First-principles data

compound; space group; case; theory; remark; result; lab value
C1 Ga1 Hf2; No. 194; -; DFT-PBEsol; -; phonon-limited resistivity at 300 K 17.2 μΩ cm; -
Cu2 Ga2 Mg1 Ti1; No. 164; -; DFT-PBEsol; without LO-TO splitting; highest zone-center phonon frequency 313 cm-1; -
MoVTe4; P-6m2; -1.5% uniaxial strain along [1-100]; rVV10; -; volume 26.5 Å³/atom; -
Ir6 W1 Zr1; No. 123; -; hybrid DFT (HSE06); doubtful: it includes the strain energy of another functional's geometry; formation energy -0.69 eV/atom; -
La1 Na3 O3; No. 221; -; hybrid DFT (HSE06); -; formation energy -2.10 eV/atom; -
RbKCl2; Fm-3m; -; hybrid DFT (HSE06); -; lowest optical phonon at the zone centre (negative if imaginary) 88.52 cm⁻¹; -
Al3 As2 In2 P3; No. 160; -; DFT (LDA); -; computed band gap 0.88 eV; -
Ag2Al5; C2/m; -; DFT-PBEsol; -; phonon-limited resistivity at 300 K 7.4 μΩ cm; -
Pb4 S1 Se2 Te1; No. 12; -; HISS; -; computed smallest direct gap 1.020 eV; -
ε-triiron nitride; -; -; v2-sregTM; -; "density of states within about 0.2 eV of the Fermi level 0.691 states/eV per atom; spin polarisation near the Fermi level -46.54 %; largest spin moment on one atom 2.194 μB"; ordered moment 2 μB (powder, for Fe, SQUID magnetometry)
In1 Pt2 W1; No. 123; -; PET-MAD-S 1.6 (machine-learned potential); -; bulk modulus 180 GPa; -
Al3 In1 P3 Sb1; No. 25; -3% biaxial strain parallel to (001); DFT (r2SCAN); -; computed band gap 0.81 eV; -
Hf1 Mo1 Nb2; No. 123; strained +4.5% in shear between [001] and [100]; DFT (r2SCAN); -; lowest optical phonon at the zone centre (negative if imaginary) 105.8 cm⁻¹; -
Cu1 Pd1 S4 V2; No. 164; -; DFT (LDA); -; density of states within about 0.2 eV of the Fermi level 0.428 states/eV per atom; -
Cd7 S3 Te4; No. 44; -; DFT (r2SCAN); -; lowest optical phonon at the zone centre (negative if imaginary) 24.27 cm⁻¹; -
Pt1 S1 Se3 Ti1; No. 6; +1.5% biaxial strain parallel to (100); r²SCAN+D3(BJ); -; volume 21.2 Å³/atom; -
Ti3S5Se; Cm; on the lattice of Ge3S5Se; r²SCAN+rVV10; -; "mean distance to the nearest neighbour 2.423 Å; mean distance from the Ti site to its 6 nearest neighbours 2.446 Å"; -
hafnium lead carbide; No. 194; -; SOGGA; -; density of states within about 0.2 eV of the Fermi level 0.382 states/eV per atom; -
Ti3Co2Ga3; P-62m; -; DFT-PBEsol; -; bulk modulus 152 GPa; -
As1 Cs1 K2 O4; No. 121; external pressure of 2.5 GPa; DFT (r2SCAN); -; "lowest optical phonon at the zone centre (negative if imaginary) 58.40 cm⁻¹; mean electronic relative permittivity 2.617; long-wavelength refractive index (mean over directions) 1.618; birefringence (extraordinary less ordinary index) -0.001"; -
indium monosulfide; No. 58; -; DFT-PBEsol; -; "lowest optical phonon at the zone centre (negative if imaginary) 40.77 cm⁻¹; mean lattice thermal conductivity at 300 K 4.247 W/(m K); mean lattice thermal conductivity at 300 K with a single isotope of each element 4.255 W/(m K)"; -
SrZnO2; R-3m; +2% biaxial strain in the (10-10) plane; PBEsol+U; -; static dielectric constant 7.4; -
Ca1 Mg1 Se2; No. 63; -; hybrid DFT (HSE06); -; computed band gap 3.11 eV; -
Cd5 Mg1 S5 Se1; No. 156; -; DFT-PBEsol; doubtful; lattice thermal conductivity along the c axis at 300 K 6.597 W/(m K); -
C4 Hf1 Mo1 Ti2; No. 10; same cell size and shape as Ti2WMoC4; DFT-PBEsol; -; density of states within about 0.2 eV of the Fermi level 0.339 states/eV per atom; -
Pt1 Si2 Zr2; No. 127; -; hybrid DFT (HSE06); -; computed band gap 0.00 eV; -
RbKSb2S4; C2; -; DFT-PBEsol; -; static dielectric constant 14.7; -
Bi1 Hg1 Sb1 Sn1; No. 24; -; r²SCAN+SOC; -; computed band gap 0.00 eV; -
Ba1 Ge1 Ni1; No. 129; -; hybrid DFT (HSE06); -; computed band gap 0.00 eV; -
scheelite lutetium niobate; -; -; DFT-PBEsol; -; "lowest optical phonon at the zone centre (negative if imaginary) 98.80 cm⁻¹; mean electronic relative permittivity 5.042; long-wavelength refractive index (mean over directions) 2.245; birefringence (extraordinary less ordinary index) -0.078"; -
As2 Ga1 In4 P3; No. 160; [11-20] axis strained uniaxially by +3%; hybrid DFT (HSE06); -; computed smallest direct gap 0.554 eV; -
Li2 P2 Zr1; No. 164; -; WC; -; formation energy -0.97 eV/atom; -